Calculated properties

C₁₄H₈ClNO₂ (space group P2₁2₁2₁, orthorhombic), 4.5 GPa
functional: MACE-MPA-0+D3(BJ) (machine-learned potential)
remark: doubtful: it relaxed to a cell whose proportions differ from the given one's by over 8%
lowest zone-center optical phonon frequency (negative if imaginary): 26.55 cm⁻¹

PbGe₇SeTe₇ (space group Cm, monoclinic)
functional: r2SCAN meta-GGA
mean distance d_avg of the 6 nearest atoms from the Pb site: 3.219 Å

NdLiSe₂ (space group R3̄m, rhombohedral)
functional: DFT (PBEsol)
lowest zone-center optical phonon frequency (negative if imaginary): 124.1 cm⁻¹

HgZnCdMgS₄ (space group Pmm2, orthorhombic)
functional: PET-OMAD-S (machine-learned potential)
E_form: -0.8 eV atom⁻¹

ZnPt₅Fe₂ (space group I4/mmm, tetragonal), spin polarisation off
functional: HSE12
calculated band-gap energy: 0.0 eV

ScInN₂ (space group Pmc2₁, orthorhombic)
functional: TPSS
hole effective mass mh* harmonically averaged over directions: 1.603 m0

CuAlSe₂ (copper aluminum diselenide) (space group R3m, rhombohedral)
functional: PET-OMAD-S (machine-learned potential)
cell volume per atom: 21 Å³ per atom
experiment: CuAlSe2 (I-42d): volume 21.54 Å³/atom (diffraction)

rocksalt potassium bromide, -1.5% strain applied along the [111] axis
functional: GW (G₀W₀@r2SCAN)
calculated direct band gap: 7.338 eV
experiment: unstrained KBr (rock salt, Fm-3m): band gap 7.4 eV (mostly low-temperature values)

SrCaTiO4 (space group Cmcm)
functional: DFT (PBEsol)
bulk modulus B: 145 GPa

PbHg₃S₂Se₂ (space group Cmm2, orthorhombic)
functional: MS2
energy at which optical absorption first reaches 10 per micrometre: 1.648 eV
589 nm reflectivity: 35.06 %
RI at 589 nm: 3.554
optical constant k at λ = 589 nm: 1.073
RI at 193 nm: 1.819
optical constant k at λ = 193 nm: 1.497

Na2MnSnSe4 (space group I-4), +2.4% uniaxial strain along [001]
functional: DFT (PBEsol)
lattice parameter a: 6.781 Å
c: 9.874 Å
ρ_calc: 3.917 g/cc
mean nearest-neighbor separation: 2.588 Å
minimum first-shell coordination distance d_min of Se: 2.465 Å
maximum first-shell bond length around selenium: 2.974 Å

ReB3 (space group R-3m), +1.5% biaxial strain in the (0001) plane
functional: SCAN+rVV10
calculated band-gap energy: 0.0 eV

BiCu₂In₂Sb (space group P4̄m2, tetragonal)
functional: MS-B86bl
remark: doubtful: the k-mesh, or the interpolation on it, may be too coarse
D(E) averaged from about 0.2 eV below to about 0.2 eV above EF: 0.505 states/eV per atom

SrY2S3 (space group Immm)
functional: HSE06 hybrid DFT
remark: doubtful: it includes the strain energy of another functional's geometry
E_form: -2.2 eV atom⁻¹

Rh₉CrV₂ (space group P4/mmm, tetragonal), same cell size and shape as V₂CrCo₉
functional: DFT (PBEsol)
elastic stiffness constant C13: 644.9 GPa
elastic stiffness constant C33: 1124 GPa
elastic stiffness constant C44: 478.6 GPa
maximum local spin moment: 0.630 μ_B
VRH Poisson's ratio: 0.304
speed of sound (longitudinal, polycrystalline): 9.430 km s⁻¹

BiTiBaNaO₆ (space group F4̄3m, cubic), (001) biaxial strain, ε = +0.5%
functional: SevenNet-0+D3(BJ) (machine-learned potential)
cell volume per atom: 14 Å³ per atom